First-principles data

At the SevenNet-0 (machine-learned potential) level, paraelectric LiNbO3 (R-3c) (under biaxial strain of +1.5% in the (0001) plane) shows a volume of 11.4 Å^3/atom. In experiments on unstrained LiNbO3 (R-3c), the volume is 10.29 Å³/atom (diffraction).